DFT results

Q: What does AM05 give for Ba3V2O8 (space group R-3m) (at 12 GPa)?
A: The average volume per atom is 13.9 Å3/atom.
When Ba3V2O8 (R-3m) at ambient pressure is measured, the volume is 15.79 Å³/atom (diffraction).

Task: estimate the HISS result for OsYNaH6 (space group F-43m, no. 216) (at p = 8 GPa).
Answer: average volume per atom 8.7 Å3/atom

Q: What does rVV10 give for InPS3 (space group C2/m, no. 12)?
A: The average volume per atom is 22.5 Å3/atom.

Task: estimate the PET-MAD-S 1.6 (machine-learned potential) result for ordered In0.75Ga0.25P0.75Sb0.25 (space group Pm, no. 6).
Answer: average volume per atom 26.4 Å3/atom

Q: What does rVV10 give for W3MoS5Se3 (space group P3m1) (-0.8% uniaxial strain along [11-20])?
A: The average volume per atom is 19.5 Å3/atom.

Q: What does r²SCAN give for V2ZrScSb2 (space group I4mm, no. 107)?
A: The average volume per atom is 19.4 Å3/atom.

Task: estimate the r²SCAN result for α-Ge3N4 (+1.2% uniaxial strain parallel to [11-20]).
Answer: average volume per atom 12.5 Å3/atom

Q: What does r²SCAN give for Sn2Ti6O (space group Fm-3m, no. 225)?
A: The average volume per atom is 16.0 Å3/atom.